{"compound": "GePdSi", "space_group": "P4/nmm", "method": "MACE-MPA-0 (machine-learned potential)", "elastic constant C44 [GPa]": 6.37, "Poisson's ratio (Hill average)": 0.436, "longitudinal speed of sound in a polycrystal [km/s]": 3.767, "transverse speed of sound in a polycrystal [km/s]": 1.265, "elastic Debye temperature [K]": 167.6}
{"compound": "Pb2ZnTe3", "space_group": "Immm", "method": "DFT-HSE06", "remark": "doubtful: it includes the strain energy of another functional's geometry", "formation energy [eV/atom]": -0.36}
{"compound": "S₃Sb₄Se₂", "space_group": "C2/c", "method": "r2SCAN-L", "onset of strong absorption (10 per μm) [eV]": 1.570, "reflectance at 589 nm [%]": 40.04, "refractive index at 589 nm": 3.912, "refractive index at 193 nm": 1.344, "extinction coefficient at 193 nm": 1.683}
{"compound": "HfO₆SrTe", "space_group": "P312", "method": "mTASK", "calculated smallest direct gap [eV]": 4.875}
{"compound": "AgCu₄Pt₃", "space_group": "Pmm2", "method": "r2SCAN+D3(BJ)-ATM", "volume [Å³/atom]": 13.7}
{"compound": "vacancy-ordered double perovskite Cl₆Cs₂Te", "method": "DFT-PBEsol", "remark": "doubtful: two programs disagree under PBEsol", "longitudinal speed of sound in a polycrystal [km/s]": 2.329}
{"compound": "Au₂GeO₄Sr", "space_group": "I222", "method": "evGW0@r2SCAN", "calculated smallest direct gap [eV]": 2.705, "median energy of the optical transitions [eV]": 7.456}
{"compound": "AgCa₂S₄Sc", "space_group": "P2/m", "system": "uniaxial ε_[100] = +2.4%, ε⊥ = 0", "method": "DFT-PBEsol", "remark": "doubtful: the gap is so narrow that the bands may be inverted", "hole mass (harmonic mean over directions) [m_e]": 0.534}
{"compound": "Br₄LiY", "space_group": "P2/m", "method": "HSE06+D3", "volume [Å³/atom]": 30.4}
{"compound": "Br₄ITl₅", "space_group": "C2/m", "method": "DFT-HSE06", "remark": "doubtful", "electron effective mass [m_e]": 0.31}
{"compound": "MnPtGa2", "space_group": "P4/mmm", "method": "DFT (LDA)", "remark": "not the ground state; doubtful: it includes the strain energy of another functional's geometry", "formation energy [eV/atom]": -0.28}
{"compound": "CoGaTe₈V₃", "space_group": "R3m", "method": "TM", "remark": "doubtful: it includes the strain energy of another functional's geometry", "formation energy [eV/atom]": -0.33}
{"compound": "pyrite-type O₂Pb", "space_group": "Pa-3", "method": "TM", "volume [Å³/atom]": 13.1, "experimental value": "O2Pb (P42/mnm): volume 13.88 Å³/atom (diffraction)"}
{"compound": "AsBr₂ClSr₃", "space_group": "P4/mmm", "system": "-0.5% biaxial strain parallel to (001)", "method": "DFT-HSE06", "electron effective mass [m_e]": 0.40}
{"compound": "HfZrSi2O8", "space_group": "Cm", "system": "on the lattice of HfZrTi2O8", "method": "DFT-PBEsol", "hole mass (harmonic mean over directions) [m_e]": 2.947}
{"compound": "Sn3Zn2CdS3Se3", "space_group": "Cm", "method": "DFT-HSE06", "calculated smallest direct gap [eV]": 1.596}